| formula | space group | system | method | remark | result | observed |
|---|---|---|---|---|---|---|
| Ti2NbTl | Cmcm, orthorhombic | double counting: fixed, bands: pbesol, kelvin: 600 | PBEsol+DMFT at 600 K with a fixed double counting, paramagnetic | - | paramagnetic DMFT band gap 0.0 eV; correlation-induced mass enhancement calculated with DMFT 1.22; Sommerfeld parameter γ per f.u. in dynamical mean-field theory (DMFT) 12.0 mJ/(mol K²); maximum persistent local magnetic moment along one axis in the paramagnetic state (DMFT) 0.21 Bohr magnetons; maximum instantaneous local moment along a single axis (DMFT) 1.74 Bohr magnetons | - |
| L21 Co2MnGa | - | - | r2SCAN+DMFT at 600 K with a fixed double counting, paramagnetic | - | paramagnetic DMFT band gap 0.0 eV; maximum instantaneous local moment along a single axis (DMFT) 3.48 Bohr magnetons | band gap = 0 eV (a metal, no gap) |
| V4AlSn | Cmmm, orthorhombic | - | r2SCAN+DMFT at 600 K with a fixed double counting, paramagnetic | - | paramagnetic DMFT band gap 0.0 eV; correlation-induced mass enhancement calculated with DMFT 1.29; Sommerfeld parameter γ per f.u. in dynamical mean-field theory (DMFT) 12.2 mJ/(mol K²); maximum instantaneous local moment along a single axis (DMFT) 1.88 Bohr magnetons; maximum persistent local magnetic moment along one axis in the paramagnetic state (DMFT) 0.20 Bohr magnetons | - |
| Fe2CoAl | F-43m, cubic | double counting: fixed, bands: r2scan, kelvin: 600 | r2SCAN+DMFT at 600 K with a fixed double counting, paramagnetic | - | paramagnetic DMFT band gap 0.0 eV; maximum persistent local magnetic moment along one axis in the paramagnetic state (DMFT) 2.35 Bohr magnetons; maximum instantaneous local moment along a single axis (DMFT) 2.64 Bohr magnetons | - |
| Ruddlesden–Popper Sr4V3O10 | - | double counting: fixed, bands: r2scan, kelvin: 600 | r2SCAN+DMFT at 600 K with a fixed double counting, paramagnetic | - | paramagnetic DMFT band gap 0.0 eV; maximum persistent local magnetic moment along one axis in the paramagnetic state (DMFT) 0.54 Bohr magnetons; maximum instantaneous local moment along a single axis (DMFT) 1.61 Bohr magnetons | - |
| V3CSb | Cmcm | - | PBEsol+DMFT at 600 K with a fixed double counting, paramagnetic | - | paramagnetic DMFT band gap 0.0 eV; correlation-induced mass enhancement calculated with DMFT 1.33; Sommerfeld parameter γ per f.u. in dynamical mean-field theory (DMFT) 15.2 mJ/(mol K²); maximum instantaneous local moment along a single axis (DMFT) 1.88 Bohr magnetons; maximum persistent local magnetic moment along one axis in the paramagnetic state (DMFT) 0.34 Bohr magnetons | - |
| MnGaAl | P4/nmm, tetragonal | double counting: fixed, bands: pbesol, kelvin: 600 | PBEsol+DMFT at 600 K with a fixed double counting, paramagnetic | - | paramagnetic DMFT band gap 0.0 eV; maximum persistent local magnetic moment along one axis in the paramagnetic state (DMFT) 2.26 Bohr magnetons; maximum instantaneous local moment along a single axis (DMFT) 2.79 Bohr magnetons | - |
| Fe4AlGe | P3m1 | double counting: fixed, bands: pbesol, kelvin: 600 | PBEsol+DMFT at 600 K with a fixed double counting, paramagnetic | - | paramagnetic DMFT band gap 0.0 eV; maximum persistent local magnetic moment along one axis in the paramagnetic state (DMFT) 2.39 Bohr magnetons; maximum instantaneous local moment along a single axis (DMFT) 2.65 Bohr magnetons | - |
| Er2Fe2Ge2C | C2/m, monoclinic | - | r2SCAN+DMFT at 600 K with a fixed double counting, paramagnetic | 4f levels left out; 4f moments left out | paramagnetic DMFT band gap 0.0 eV; correlation-induced mass enhancement calculated with DMFT 1.33; Sommerfeld parameter γ per f.u. in dynamical mean-field theory (DMFT) 16.4 mJ/(mol K²); maximum instantaneous local moment along a single axis (DMFT) 1.80 Bohr magnetons; maximum persistent local magnetic moment along one axis in the paramagnetic state (DMFT) 0.33 Bohr magnetons | - |
| monoclinic Co3Se4 | - | - | PBEsol+DMFT at 600 K with a fixed double counting, paramagnetic | - | paramagnetic DMFT band gap 0.0 eV; correlation-induced mass enhancement calculated with DMFT 1.89; Sommerfeld parameter γ per f.u. in dynamical mean-field theory (DMFT) 23.4 mJ/(mol K²); maximum instantaneous local moment along a single axis (DMFT) 1.59 Bohr magnetons; maximum persistent local magnetic moment along one axis in the paramagnetic state (DMFT) 0.85 Bohr magnetons | - |
| Ni5Pt2 | C2/m, monoclinic | - | r2SCAN+DMFT at 600 K with a fixed double counting, paramagnetic | - | paramagnetic DMFT band gap 0.0 eV | - |
| Ti4WC4 | I4/m | - | PBEsol+DMFT at 600 K with a fixed double counting, paramagnetic | - | paramagnetic DMFT band gap 0.0 eV; correlation-induced mass enhancement calculated with DMFT 1.07; Sommerfeld parameter γ per f.u. in dynamical mean-field theory (DMFT) 8.8 mJ/(mol K²); maximum instantaneous local moment along a single axis (DMFT) 1.52 Bohr magnetons; maximum persistent local magnetic moment along one axis in the paramagnetic state (DMFT) 0.02 Bohr magnetons | - |
| Ti2SnC MAX phase | - | - | PBEsol+DMFT at 600 K with a fixed double counting, paramagnetic | - | paramagnetic DMFT band gap 0.0 eV; correlation-induced mass enhancement calculated with DMFT 1.14; Sommerfeld parameter γ per f.u. in dynamical mean-field theory (DMFT) 4.7 mJ/(mol K²); maximum instantaneous local moment along a single axis (DMFT) 1.58 Bohr magnetons; maximum persistent local magnetic moment along one axis in the paramagnetic state (DMFT) 0.07 Bohr magnetons | - |
| KFe2GeN | Cmcm, orthorhombic | - | r2SCAN+DMFT at 600 K with a fixed double counting, paramagnetic | - | paramagnetic DMFT band gap 0.0 eV; maximum instantaneous local moment along a single axis (DMFT) 2.14 Bohr magnetons; maximum persistent local magnetic moment along one axis in the paramagnetic state (DMFT) 1.18 Bohr magnetons | - |
| A15 Nb3Pt | Pm-3n | - | PBEsol+DMFT at 600 K with a fixed double counting, paramagnetic | - | paramagnetic DMFT band gap 0.0 eV; correlation-induced mass enhancement calculated with DMFT 1.12; Sommerfeld parameter γ per f.u. in dynamical mean-field theory (DMFT) 15.5 mJ/(mol K²); instantaneous local moment from dynamical mean-field theory 1.733 Bohr magnetons; local magnetic moment at long times in dynamical mean-field theory 0.15 Bohr magnetons | band gap = 0 eV (A15, a metal, no gap) |
| YCoGe2 | Cmcm | - | PBEsol+DMFT at 600 K with a fixed double counting, paramagnetic | - | paramagnetic DMFT band gap 0.0 eV; correlation-induced mass enhancement calculated with DMFT 1.17; Sommerfeld parameter γ per f.u. in dynamical mean-field theory (DMFT) 5.0 mJ/(mol K²); maximum instantaneous local moment along a single axis (DMFT) 1.35 Bohr magnetons; maximum persistent local magnetic moment along one axis in the paramagnetic state (DMFT) 0.10 Bohr magnetons | - |